Computed values

r²SCAN gives yttrium tantalate in I-4m2 a calculated widest gap near the Fermi level of 3.015 eV and a calculated gap between filled and empty levels of 3.015 eV. In the lab, YTaO4 (P2/c) shows an optical gap of 5.1 eV (at an unstated temperature, from absorption and luminescence, on a powder).
GGA-PBEsol predicts that Ge(Ga) in Ga2AlAs3 in Imm2 (1 in every 10 substituted) has a calculated widest gap near the Fermi level of 0.630 eV and a calculated gap between filled and empty levels of 0.000 eV.
PBE+D3(BJ) predicts that N(C) (site 2 of 2) in 4H-silicon carbide (6.25% N doping) has a calculated widest gap near the Fermi level of 1.444 eV and a calculated gap between filled and empty levels of 0.000 eV. As measured, undoped SiC (4H, P63mc) has a band gap of 3.26 eV (below 5 K).
PBE0@PBE predicts that Hf3SnO8 in Immm has a calculated widest gap near the Fermi level of 5.319 eV and a calculated gap between filled and empty levels of 5.319 eV.
PBEsol0 gives GeSi5C6 in P3m1 a calculated widest gap near the Fermi level of 3.333 eV and a calculated gap between filled and empty levels of 3.333 eV.
rVV10 predicts that Ge2Sc2Te5 in P-3m1 has a calculated widest gap near the Fermi level of 0.727 eV and a calculated gap between filled and empty levels of 0.727 eV.
rev-vdW-DF2 predicts that P(Te) in ordered WS1.5Te0.5 in Pmn2_1 (1 in every 4 substituted) has a calculated widest gap near the Fermi level of 0.576 eV and a calculated gap between filled and empty levels of 0.000 eV.
PBE0 predicts that La5YO9 in Cm has a calculated widest gap near the Fermi level of 6.128 eV and a calculated gap between filled and empty levels of 6.128 eV.
r²SCAN predicts that Li substituting for Mg in MgCd2ZnO4 in P3m1 (1 in 4) has a calculated widest gap near the Fermi level of 1.015 eV and a calculated gap between filled and empty levels of 0.000 eV.
HSE gives V(O) (q = 0) (next to 3 Zr) in ordered Hf0.5Zr0.5O2 in C2/m (36-atom supercell) a calculated widest gap near the Fermi level of 3.693 eV and a calculated gap between filled and empty levels of 2.051 eV.
HSE06@PBE predicts that V(S) (q = 0) in InGa3Se3S in P3m1 (biaxially strained by +2% in the (0001) plane (ordered-cell indices), supercell of 32 atoms) has a calculated widest gap near the Fermi level of 0.583 eV and a calculated gap between filled and empty levels of 0.443 eV.
r²SCAN gives Mg substituting for Sc in NaScO2 in I41/amd (1 in 8) a calculated widest gap near the Fermi level of 4.173 eV and a calculated gap between filled and empty levels of 0.000 eV.